1. SrMnIn3 (Pm-3m), uniaxial strain ε = +2% along [001]: MACE-MPA-0+D3(BJ) (machine-learned potential) volume 26.6 Å³/atom
2. Sc2AuGe3 (P3m1): PET-MAD-S 1.6 (machine-learned potential) volume 18.5 Å³/atom
3. NbMoIr6 (P-6m2), uniaxial strain ε = +2.4% along [1-100]: r2SCAN volume 14.9 Å³/atom
4. In5AlP5Sb (Pmm2), uniaxial strain ε = -2% along [100]: MACE-MPA-0 (machine-learned potential) volume 26.7 Å³/atom
5. RuCo3Ag (R3m): PET-OMat-S (machine-learned potential) volume 13.0 Å³/atom
6. indium bismuthide (InBi) (P-6m2), uniaxial strain ε = -2% along [0001]: TM (remark: doubtful: it relaxed to a cell whose proportions differ from the given one's by over 8%) volume 27.6 Å³/atom [experiment: unstrained InBi (P4/nmm): volume 29.88 Å³/atom (diffraction)]
7. carbon monoxide (CO) (Pnma), at a pressure of 2 GPa: r²SCAN+D3(BJ) volume 15.6 Å³/atom
8. Rh4NiPdZn6 (I4/mmm): SG4 volume 13.0 Å³/atom
9. Lu6Se5 (C2/m): PBEsol volume 22.5 Å³/atom
10. InSb (Cmcm), +0.5% biaxial strain in the (010) plane: PET-MAD-S 1.6 (machine-learned potential) volume 28.7 Å³/atom [experiment: unstrained InSb (F-43m): volume 33.85 Å³/atom (diffraction)]
11. wurtzite-stannite Ag2HgSnSe4, uniaxial strain ε = +1% along [010]: PBEsol volume 27.4 Å³/atom [experiment: unstrained Ag2HgSnSe4 (Pmn21): volume 27.13 Å³/atom (diffraction)]
12. Hg3MgSe2Te2 (R3m): BEEF-vdW volume 33.9 Å³/atom
13. Ga2Al2PSb3 (C2): TM volume 26.2 Å³/atom
14. Cs5KSb2 (P-6m2): r2SCAN volume 53.8 Å³/atom
15. CsKIn2F6 (R3): r2SCAN volume 19.7 Å³/atom
16. C12H12Cl4AuN2 (P-1): r²SCAN+D3(BJ) volume 11.6 Å³/atom
17. Cu2InGa4 (C2/m), +3% equibiaxial strain in (100): SOGGA volume 17.0 Å³/atom
18. LuSnO (P4/nmm): HSE12s volume 19.4 Å³/atom
19. tetragonal CaTiO3 (I4/mcm), +2.4% uniaxial strain along [100]: HSE06 volume 11.3 Å³/atom [experiment: unstrained CaTiO3 (I4/mcm): volume 11.76 Å³/atom (298 K, diffraction)]
20. PtAg3 (Pm-3m): r2SCAN volume 16.6 Å³/atom
21. Cu2CdSiTe4 (Aem2): r2SCAN volume 28.1 Å³/atom
22. PdGeS2Se (C2/m): rev-vdW-DF2 volume 22.5 Å³/atom
23. cubic lead zirconate (Pm-3m): r²SCAN+rVV10 volume 14.3 Å³/atom [experiment: PbZrO3 (Pbam): volume 14.25 Å³/atom (300 K, diffraction)]
24. Sc5In4Ge (P4/mmm): PET-OMAD-S (machine-learned potential) volume 20.8 Å³/atom
25. CSe2 (Cmce): rVV10 volume 27.5 Å³/atom
26. CdZnTe2 (Pm): r2SCAN volume 31.8 Å³/atom
27. V2CrRuN4 (P3m1), uniaxial strain ε = -1.2% along [1-100]: r2SCAN volume 8.7 Å³/atom
28. MgSnBr6 (R-3): PBEsol volume 28.0 Å³/atom
29. BeCdSnSiP4 (I-4): r2SCAN volume 20.7 Å³/atom
30. In5GaAlN7 (R3m): PET-OMAD-S (machine-learned potential) volume 11.5 Å³/atom
31. W2MoS4Te2 (Cm), +1% uniaxial strain along [010]: rev-vdW-DF2 volume 20.5 Å³/atom
32. Mg2ZrCu (Cmcm): PBEsol volume 18.8 Å³/atom